Simulation summary

crystal	space group	case	method	remark	result	observed
full-Heusler Ni$_{2}$NbSn	-	-	r2SCAN	-	lattice parameter a 6.149 Å	a = 6.16 Å (experimental value quoted from Boff 1996)
brucite magnesium hydroxide	-	-	PBEsol	of the electrons alone, at long wavelengths	refr. index 1.65; Δn 0.0126	refractive index 1.6 (brucite, at 589 nm), size of the birefringence 0.02 (brucite, at 589 nm, uniaxial positive)
beta-germanium disulfide	-	on the r2SCAN+rVV10 structure	HSE06	it relaxed far from the starting structure	computed minimum direct band gap 3.47 eV	-
iron orthosilicate	Pnma	-	HSE06+D3	D3 may have made this false	volume 10.7 Å3/atom	volume 10.96 Å³/atom (296 K, diffraction)